First-principles data

compound	symmetry	case	theory	remark	result	experiment
Y$_{3}$Ag$_{3}$SnSe$_{8}$	R$\bar{3}$m, No. 166	substitutional Pt on the Ag site, 1-in-6 replacement	GAM	doubtful: it includes the strain energy of another functional's geometry	energy of substitution 0.72 eV	-
CdSb$_{6}$S$_{8}$I$_{4}$	P$\bar{1}$, No. 2	neutral native S interstitial, 38-atom cell, μ$_{i}$ = μ$_{i}$(pure element)	PBEsol	doubtful: this method may have relaxed the cell to another structure than the given one	formation energy 0.65 eV	-
SrCoSi	P4/nmm	neutral Co vacancy, 24-atom cell	PBEsol	-	electronic DOS in a window of about ±0.4 eV centered on the Fermi energy 0.690 states/eV per atom	-
(1 0 0) PdAg$_{8}$ surface	I4/mmm, No. 139	8.6 Å thin film	r²SCAN	-	electronic DOS in a window of about ±0.2 eV centered on the Fermi energy 0.316 states/eV per atom	-
(1 0 0) HfAuAg surface	P4/nmm, No. 129	10.3 Å thin film	HISS+SOC	doubtful: it includes the strain energy of another functional's geometry	surface formation energy 1.69 J/m2	-
EuFCl	P4/nmm	(100) surface, 8.0 Å film	PET-OMat-S (machine-learned potential)	-	surface formation energy 0.36 J/m2	-
low-temperature orthorhombic La$_{2}$NiO$_{4}$	-	substitutional Sc on the La site, dopant: Sc, 12.5%	HSE06	doubtful: the cell isn't fully relaxed	calculated largest spacing between adjacent energy levels near the Fermi level 2.857 eV; calculated ε(lowest unoccupied) − ε(highest occupied) 2.857 eV; total spin moment m$_{s}$ of the cell 8 μB; largest local spin magnetic moment μ$_{spin}$ 1.724 μB	undoped La2NiO4 (Cmce): band gap = 4.0 eV (charge-transfer gap from optical and X-ray absorption spectra)
SnSi$_{3}$C$_{2}$Ge$_{2}$	P3m1, No. 156	neutral vacant C site (site 1 of 4), calculated in a cell of 48 atoms	r2SCAN+D3(BJ)	-	electronic DOS in a window of about ±0.4 eV centered on the Fermi energy 0.170 states/eV per atom	-
W$_{5}$Mo	P4/mmm, No. 123	-	rev-vdW-DF2	-	electronic DOS in a window of about ±0.4 eV centered on the Fermi energy 0.498 states/eV per atom	-
Ta2W2S7Te	P3m1	Bi substituting for S (site 5 of 7), 1 in 21	rVV10	-	energy of substitution 2.34 eV	-
Sc$_{2}$GeSb$_{2}$Te$_{7}$	P$\bar{3}$m1, No. 164	substitutional P on the Te site (next to 3 Sc), 1-in-21 replacement	r2SCAN+rVV10	doubtful	energy of substitution 1.28 eV	-
V$_{3}$Ga$_{2}$N	P4$_{1}$32, No. 213	substitutional C on the N site, dopant: C, 12.5%	r²SCAN	-	length of lattice vector a 6.563 angstrom; average bond length at the dopant site (6 nearest neighbors) 2.068 angstrom; ΔV/V (per-atom volumes) 0.264 %	-
Hf6TeS	I222	-	r²SCAN	-	formation energy -0.55 eV per atom	-
(1 1 0) RhPdAgIn surface	F$\bar{4}$3m, No. 216	6.7 Å thin film	PBEsol	-	surface formation energy 1.50 J/m2	-
Ta$_{2}$Sn$_{3}$S$_{2}$Se$_{8}$	P3m1, No. 156	substitutional N on the S site (next to 3 Ta), 1-in-6 replacement	r2SCAN+SOC	-	electronic DOS in a window of about ±0.4 eV centered on the Fermi energy 0.308 states/eV per atom	-
(1 1 0) Mo$_{8}$Ru surface	I4/mmm, No. 139	6.6 Å thin film	r2SCAN+SOC	-	electronic DOS in a window of about ±0.2 eV centered on the Fermi energy 1.123 states/eV per atom	-
Sc$_{6}$Sb$_{2}$As$_{3}$Te	C2/m, No. 12	neutral native Sc interstitial, 36-atom cell, μ$_{i}$ = μ$_{i}$(pure element)	PBEsol	-	formation energy 3.06 eV	-
TaMn$_{2}$S$_{6}$	-	freestanding sheet	HSEsol	doubtful: this k-mesh is coarse for a metal	E$_{vac}$ − E$_{F}$ 5.14 eV	-
Cu$_{2}$HgSiSe$_{2}$Te$_{2}$	Fmm2, No. 42	-	PBEsol	-	formation energy -0.16 eV per atom	-
Mg2Rh	I4/mmm	neutral Mg vacancy, 27-atom cell, Mg-rich	TPSS	doubtful: it includes the strain energy of another functional's geometry	formation energy 2.34 eV	-
CoPdO$_{3}$	R$\bar{3}$, No. 148	neutral native O interstitial, 40-atom cell, μ$_{i}$ = μ$_{i}$(pure element)	r²SCAN	-	formation energy 2.50 eV	-
Ca2Ni	Pnma	-	OFR2	-	calculated band-gap energy 0.00 eV	-
Sr2Mg4Sn3Ge	C222	Sb substituting for Sn (4-fold site), 1 in 9	r²SCAN	-	electronic DOS in a window of about ±0.4 eV centered on the Fermi energy 0.216 states/eV per atom	-
(0 0 1) VB$_{3}$ surface	C2/m, No. 12	11.0 Å thin film	LDA	-	E$_{vac}$ − E$_{F}$ 4.65 eV	-